Crystal  Symmetry  System  Method  Result  experiment
Ge2Se3  R-3m  -  r2SCAN+rVV10  free path beyond which half of the heat is carried at 300 K by the Boltzmann equation in r2SCAN 9.5 nm; share of the heat-carrying phonons' scattering that is by four-phonon collisions at 300 K by the Boltzmann equation in r2SCAN 6.2 %  -
tsumoite (bismuth monotelluride)  -  (0001) surface plane  GGA-PBEsol  work function 4.61 eV  -
Sc2Rh3Au3  P4mm  -  r²SCAN  bulk modulus 166 GPa  -
tin sesquiselenide  P-3m1, #164  -  the Boltzmann equation for a metal (r2SCAN, scaled by Ziman's formula, with PBEsol's spin-orbit correction)  phonon-limited resistivity at 77 K by Ziman's formula in r2SCAN, with any correction for spin-orbit coupling 27.46 μΩ cm  -
RhSbSe  P213, #198  -  HSE06  highest vibration at Γ, without the longitudinal shift, in HSE06 258 cm⁻¹; scattering efficiency of the strongest Raman line between 150 and 450 cm⁻¹ in HSE06 4400.9 10⁻⁹ per cm and steradian; scattering efficiency of all the Raman lines between 150 and 450 cm⁻¹, longitudinal ones aside, in HSE06 9478.4 10⁻⁹ per cm and steradian; share of the strongest Raman line between 150 and 450 cm⁻¹ in the spectrum's area, in HSE06 36 %; strongest Raman line between 150 and 450 cm⁻¹ in HSE06 222 cm⁻¹  -
BiNiSe  F-43m  -  Meep, on r2SCAN+rVV10  wire-grid extinction ratio at 193 nm 13.1 dB; wire-grid transmittance at 193 nm 26 %  -
BaPd2Sn  Pmmn, #59  -  r²SCAN  volume 26.0 Å³/atom  -
GaSbSe3  Pnma, #62  -  a calculation of effective masses (r2SCAN on HSE06+D3's structure, without spin-orbit coupling)  electron mass in the lightest direction 0.47 mₑ; electron mass in the heaviest direction 1.22 mₑ; density-of-states mass of the electrons 0.60 mₑ; electrons' distance to the next band at their edge 0.75 eV; electrons' least distance to the next band, among the states near their edge 0.39 eV; distance from the electrons' edge to the other spin's 0.00 eV  -
ordered CuBSe0.5S1.5  C2, #5  -  HSE06  calculated band gap 2.54 eV  -
potassium beryllium phosphate  Pna21, #33  -  r²SCAN  volume 12.5 Å³/atom  volume 12.51 Å³/atom (diffraction)
GaSi3C3N  Pm, #6  -  HSE06  lattice thermal conductivity in its best direction at 300 K by the Boltzmann equation in HSE06 199.63 W/(m K); rise in the lattice thermal conductivity in HSE06 at 300 K with one isotope of each element 7.4 %  -
NbVCo  Amm2  -  r²SCAN  density 8.06 g/cm³; energy above competing phases 21 meV/atom; cohesive energy 5.39 eV/atom; states at Fermi level 0.86 per eV per atom  -
Zr3ON  R-3, #148  gap: HSE06, wavelength: 193, period: 100, width: 30, height: 150  r2SCAN, with independent particles  film's refractive index n at 193 nm 1.65; film's extinction coefficient k at 193 nm 1.71  -
ordered Mg0.5Hg0.5Se  Pmn21, #31  -  r2SCAN+rVV10  lattice thermal conductivity along a at 300 K by the Boltzmann equation in r2SCAN 1.06 W/(m K); lattice thermal conductivity along b at 300 K by the Boltzmann equation in r2SCAN 0.43 W/(m K); lattice thermal conductivity along c at 300 K by the Boltzmann equation in r2SCAN 0.71 W/(m K); free path beyond which half of the heat is carried at 300 K by the Boltzmann equation in r2SCAN 6.9 nm; mean lattice thermal conductivity with one isotope of each element at 300 K by the Boltzmann equation in r2SCAN 0.75 W/(m K); share of the heat-carrying phonons' scattering that is by four-phonon collisions at 300 K by the Boltzmann equation in r2SCAN 36.8 %  -
ScHf4N4  I4/m, #87  (310) surface plane  r²SCAN  work function 2.78 eV  -
Ti4CN3  R-3m, #166  -  G₀W₀@r2SCAN  lifetime of electrons at 2 eV by G0W0 3.6 fs; inelastic mean free path of electrons at 2 eV by G0W0 0.8 nm; inelastic mean free path of electrons at 5 eV by G0W0 0.3 nm; lifetime of holes at 2 eV by G0W0 10.8 fs; inelastic mean free path of holes at 2 eV by G0W0 6.1 nm  -